{"formula": "Cd1 Mg1 S4 Zn2", "sg": "P3m1", "case": "-2% uniaxial strain along [0001]", "xc": "PBEsol", "volume [Å^3/atom]": 21.6}
{"formula": "Cr2 O6 Rb1 Y1", "sg": "P4/mmm", "xc": "PET-OMat-S (machine-learned potential)", "volume [Å^3/atom]": 11.6}
{"formula": "ZrSi5C3Ge3", "sg": "P3m1", "xc": "PBEsol", "volume [Å^3/atom]": 14.6}
{"formula": "orthorhombic lanthanum yttriate", "case": "started as Pnma", "xc": "MACE-MPA-0 (machine-learned potential)", "volume [Å^3/atom]": 15.5}
{"formula": "Mo1 S2 Se2 Sn1", "sg": "P-6m2", "case": "+2% biaxial strain in the (0001) plane", "xc": "LDA", "volume [Å^3/atom]": 20.6}
{"formula": "diamond cubic elemental tin", "xc": "PBE", "volume [Å^3/atom]": 36.5, "observed": "volume = 34.19 Å³/atom (diffraction)"}
{"formula": "Ge3 Si1", "sg": "R-3m", "case": "+0.5% biaxial strain in the (0001) plane", "xc": "PET-MAD-S 1.6 (machine-learned potential)", "volume [Å^3/atom]": 22.3}
{"formula": "Ge2 N8 Si3 Sn1", "sg": "C2", "xc": "SevenNet-l3i5 (machine-learned potential)", "volume [Å^3/atom]": 11.3}
{"formula": "Co2 Ni1 Pt1", "sg": "Cmmm", "xc": "EAM (force field)", "volume [Å^3/atom]": 11.8}
{"formula": "Hf1 O6 Pb2 Ti1", "sg": "I4/m", "case": "-1.6% biaxial strain in the (001) plane", "xc": "PBE", "volume [Å^3/atom]": 13.1}
{"formula": "Hf1 O4 Sn1", "sg": "I4_1/a", "xc": "MACE-MPA-0+D3(BJ) (machine-learned potential)", "volume [Å^3/atom]": 11.4}
{"formula": "BaFe2PAs", "sg": "I4mm", "xc": "PET-MAD-S 1.6 (machine-learned potential)", "volume [Å^3/atom]": 18.7}
{"formula": "CuPt-ordered Ga2AsSb", "sg": "R3m", "case": "-1.5% uniaxial strain along [0001]", "xc": "PBEsol", "volume [Å^3/atom]": 25.4}
{"formula": "Co3 Mn3 S8", "sg": "R-3m", "case": "+1.2% biaxial strain in the (0001) plane", "xc": "MACE-MPA-0 (machine-learned potential)", "volume [Å^3/atom]": 15.6}
{"formula": "defect chalcopyrite CdIn2Se4", "sg": "I-4", "case": "+3.6% biaxial strain in the (100) plane", "xc": "PBE", "volume [Å^3/atom]": 31.1}
{"formula": "tungstia", "sg": "Pm-3m", "case": "+1.6% uniaxial strain along [001]", "xc": "LDA", "volume [Å^3/atom]": 13.8, "observed": "unstrained WO3 (P21/c): volume = 13.24 Å³/atom (diffraction)"}
{"formula": "L12 Ni3Fe", "case": "+2% biaxial strain in the (001) plane", "xc": "PBEsol", "volume [Å^3/atom]": 10.8, "observed": "unstrained Ni3Fe (Pm-3m): volume = 11.14 Å³/atom (diffraction)"}
{"formula": "MgZnO2", "sg": "P3m1", "xc": "PBEsol", "volume [Å^3/atom]": 11.9}
{"formula": "tantalum tetratelluride", "sg": "P4/mcc", "xc": "optB88-vdW", "volume [Å^3/atom]": 31.2, "observed": "TaTe4 (P4cc): volume = 28.89 Å³/atom (diffraction)"}
{"formula": "Ge1 Ru2 Si1", "sg": "P4/mmm", "case": "+1% biaxial strain in the (110) plane", "xc": "r2SCAN", "volume [Å^3/atom]": 13.2}
{"formula": "In2TeS", "sg": "P4/mmm", "xc": "PET-OMAD-S (machine-learned potential)", "volume [Å^3/atom]": 25.7}
{"formula": "PrAlGe", "sg": "I41md", "xc": "PET-OMat-S (machine-learned potential)", "volume [Å^3/atom]": 22.9, "observed": "volume = 22.07 Å³/atom (diffraction)"}
{"formula": "WFe2Al", "sg": "I4/mmm", "xc": "PBE", "volume [Å^3/atom]": 12.7}
{"formula": "2H-silver aluminium oxide", "case": "at 8 GPa", "xc": "PBE+D3(BJ)", "volume [Å^3/atom]": 10.6, "observed": "AgAlO2 (P63/mmc) at ambient pressure: volume = 11.09 Å³/atom (diffraction)"}